ferroelectric lithium tantalate [R3c, no. 161], Pd(Li), 1 in 8
functional: r²SCAN
a-axis lattice constant: 5.186 angstrom
c lattice constant: 13.88 angstrom
⟨dNN⟩ (dopant site, 6-fold coordination): 2.340 angstrom
change in average atomic volume: 2.331 %

AlC₂Ta₃ MAX phase, N(C), 8.33% N
functional: GGA-PBEsol
a-axis lattice constant: 3.075 angstrom
c lattice constant: 19.12 angstrom
⟨dNN⟩ (dopant site, 6-fold coordination): 2.202 angstrom
change in average atomic volume: -0.186 %

GeSiW [I4mm, no. 107], Bi(Ge), 1 in 9
functional: GGA-PBEsol
a-axis lattice constant: 3.280 angstrom
c lattice constant: 8.132 angstrom
⟨dNN⟩ (dopant site, 10-fold coordination): 2.772 angstrom
change in average atomic volume: 3.109 %

Ni3CuAl4 [P4/mmm], Pd substituting for Ni (site 2 of 3), 1 in 12
functional: GGA-PBEsol
a-axis lattice constant: 4.085 angstrom
c lattice constant: 5.825 angstrom
⟨dNN⟩ (dopant site, 8-fold coordination): 2.580 angstrom
change in average atomic volume: 1.349 %

monoclinic HfO2 [P21/c]
functional: GGA-PBEsol
a-axis lattice constant: 5.099 angstrom
cell parameter along the b axis: 5.174 angstrom
c lattice constant: 5.265 angstrom
expt.: a = 5.117, b = 5.175, c = 5.291 Å (on the paper's own axes)

LaSc2BiO6 [Pmm2]
functional: GGA-PBEsol
a-axis lattice constant: 3.800 angstrom
cell parameter along the b axis: 7.747 angstrom
c lattice constant: 4.980 angstrom
mass per unit volume: 6.046 g/cc
avg. NN distance rNN: 2.070 angstrom
mean interatomic distance between scandium and its 5 nearest neighbouring atoms: 2.036 angstrom

CdHg₂Se₃ [P3m1, no. 156], Bi(Hg) (site 1 of 2), 1 in 8
functional: GGA-PBEsol
a-axis lattice constant: 4.372 angstrom
c lattice constant: 10.75 angstrom
⟨dNN⟩ (dopant site, 4-fold coordination): 2.836 angstrom
change in average atomic volume: 3.108 %

Ge₃N₈Si₃ [C2, no. 5], Sb(Ge) (site 1 of 2), 1 in 6
functional: r²SCAN
a-axis lattice constant: 9.401 angstrom
cell parameter along the b axis: 6.714 angstrom
c lattice constant: 6.598 angstrom
⟨dNN⟩ (dopant site, 4-fold coordination): 2.084 angstrom
change in average atomic volume: 3.594 %

zinc blende beryllium selenide
functional: GGA-PBEsol
a-axis lattice constant: 5.129 angstrom
expt.: a = 5.139 Å (sphalerite, 298 K)

4H-zinc sulphide, Cd(Zn) (site 1 of 2), 1 in 16
functional: GGA-PBEsol
a-axis lattice constant: 3.807 angstrom
c lattice constant: 12.46 angstrom
⟨dNN⟩ (dopant site, 4-fold coordination): 2.473 angstrom
change in average atomic volume: 1.513 %

15R-silicon carbide, B(Si) (site 4 of 5), 1 in 20
functional: GGA-PBE
a-axis lattice constant: 3.075 angstrom
c lattice constant: 37.79 angstrom
⟨dNN⟩ (dopant site, 4-fold coordination): 1.767 angstrom
change in average atomic volume: -1.622 %

HfNbSe₄, atomically thin sheet
functional: GGA-PBE
a-axis lattice constant: 3.614 angstrom
cell parameter along the b axis: 6.291 angstrom
out-of-plane distance between the outermost atoms: 3.265 angstrom

Ag₂CdSn [P2₁/m, no. 11]
functional: GGA-PBE
a-axis lattice constant: 5.638 angstrom
cell parameter along the b axis: 4.924 angstrom
c lattice constant: 6.054 angstrom
mass per unit volume: 8.831 g/cc
avg. NN distance rNN: 2.963 angstrom
β (conventional cell): 90.67 °

Si₂N₂O (disilicon dinitride oxide) [Cmc2₁, no. 36], P(O), 1 in 6
functional: GGA-PBEsol
a-axis lattice constant: 9.152 angstrom
cell parameter along the b axis: 5.504 angstrom
c lattice constant: 4.860 angstrom
⟨dNN⟩ (dopant site, 2-fold coordination): 2.188 angstrom
change in average atomic volume: 1.988 %

Li3Cl2Br [P3m1]
functional: GGA-PBE
a-axis lattice constant: 4.023 angstrom
c lattice constant: 19.34 angstrom

NaCl-type hafnium carbide
functional: GGA-PBE
a-axis lattice constant: 4.652 angstrom
expt.: a = 4.64 Å (powder, X-ray diffraction)

Sn2Si3GeN8 [Pm], Sb substituting for Sn (site 1 of 2), 1 in 4
functional: r²SCAN
a-axis lattice constant: 7.874 angstrom
cell parameter along the b axis: 3.076 angstrom
c lattice constant: 8.001 angstrom
⟨dNN⟩ (dopant site, 4-fold coordination): 2.032 angstrom
change in average atomic volume: 0.089 %

hcp cobalt, Zn(Co), 1 in 36
functional: GGA-PBEsol
a-axis lattice constant: 2.458 angstrom
c lattice constant: 3.972 angstrom
⟨dNN⟩ (dopant site, 12-fold coordination): 2.482 angstrom
change in average atomic volume: 0.522 %

MoSe₂Te₂Zr [Pm, no. 6]
functional: r²SCAN+rVV10
a-axis lattice constant: 6.451 angstrom
cell parameter along the b axis: 3.258 angstrom
c lattice constant: 7.538 angstrom
mass per unit volume: 6.635 g/cc
avg. NN distance rNN: 2.664 angstrom
β (conventional cell): 108.5 °

SSe₃Ta₂ [P3m1, no. 156], As(Se) (site 3 of 3), 1 in 12
functional: r²SCAN+D3(BJ)
a-axis lattice constant: 3.419 angstrom
⟨dNN⟩ (dopant site, 3-fold coordination): 2.581 angstrom
change in average atomic volume: -0.771 %

CoAl₂O₄ (cobalt aluminate) [Fd3̄m, no. 227], Cu(Co), 1 in 8
functional: r²SCAN
a-axis lattice constant: 8.088 angstrom
⟨dNN⟩ (dopant site, 4-fold coordination): 1.978 angstrom
change in average atomic volume: -0.101 %

pyrite-type palladium diselenide, P(Se), 1 in 16
functional: GGA-PBE
a-axis lattice constant: 6.239 angstrom
⟨dNN⟩ (dopant site, 4-fold coordination): 2.419 angstrom
change in average atomic volume: -1.368 %

As₂GaSc [P3m1, no. 156]
functional: GGA-PBEsol
a-axis lattice constant: 4.109 angstrom
c lattice constant: 6.935 angstrom
mass per unit volume: 4.331 g/cc
avg. NN distance rNN: 2.499 angstrom
mean interatomic distance between scandium and its 4 nearest neighbouring atoms: 2.597 angstrom

CsFLaN [R3m, no. 160], S(N), 1 in 7
functional: GGA-PBE
a-axis lattice constant: 3.920 angstrom
c lattice constant: 21.69 angstrom
⟨dNN⟩ (dopant site, 3-fold coordination): 2.892 angstrom
change in average atomic volume: 4.207 %

W3MoSi8 [P2/m], In substituting for Si (site 1 of 4), 6.25% In
functional: GGA-PBEsol
a-axis lattice constant: 4.571 angstrom
cell parameter along the b axis: 4.551 angstrom
c lattice constant: 7.901 angstrom
⟨dNN⟩ (dopant site, 10-fold coordination): 2.702 angstrom
change in average atomic volume: 2.689 %

MoNiCuAl [Pmmm], Ga substituting for Al, 12.5% Ga
functional: GGA-PBEsol
a-axis lattice constant: 3.651 angstrom
cell parameter along the b axis: 3.707 angstrom
c lattice constant: 3.795 angstrom
⟨dNN⟩ (dopant site, 12-fold coordination): 2.635 angstrom
change in average atomic volume: 0.005 %

Ni₂PtSi₆ [P3̄m1, no. 164]
functional: GGA-PBE
a-axis lattice constant: 3.941 angstrom
c lattice constant: 9.698 angstrom
mass per unit volume: 6.123 g/cc
avg. NN distance rNN: 2.363 angstrom
shortest interatomic contact: 2.326 angstrom

HfSi₈Ti₂Zr [Cm, no. 8]
functional: GGA-PBE
a-axis lattice constant: 7.234 angstrom
cell parameter along the b axis: 7.244 angstrom
c lattice constant: 7.323 angstrom

NiSeTe [P3m1, no. 156]
functional: r²SCAN+rVV10
a-axis lattice constant: 3.706 angstrom
c lattice constant: 5.064 angstrom

S₃SeWZr [P3m1, no. 156]
functional: rev-vdW-DF2
a-axis lattice constant: 3.374 angstrom
c lattice constant: 12.51 angstrom

BiPbRh [Ima2, no. 46]
functional: GGA-PBEsol
a-axis lattice constant: 5.922 angstrom
cell parameter along the b axis: 6.711 angstrom
c lattice constant: 6.711 angstrom
mass per unit volume: 12.93 g/cc
avg. NN distance rNN: 2.905 angstrom
shortest interatomic contact: 2.904 angstrom

MgCd2Zn3O6 [P3m1], Fe substituting for Zn (site 2 of 3), 1 in 9
functional: GGA-PBE
a-axis lattice constant: 3.383 angstrom
c lattice constant: 16.79 angstrom
⟨dNN⟩ (dopant site, 4-fold coordination): 1.960 angstrom
change in average atomic volume: 0.323 %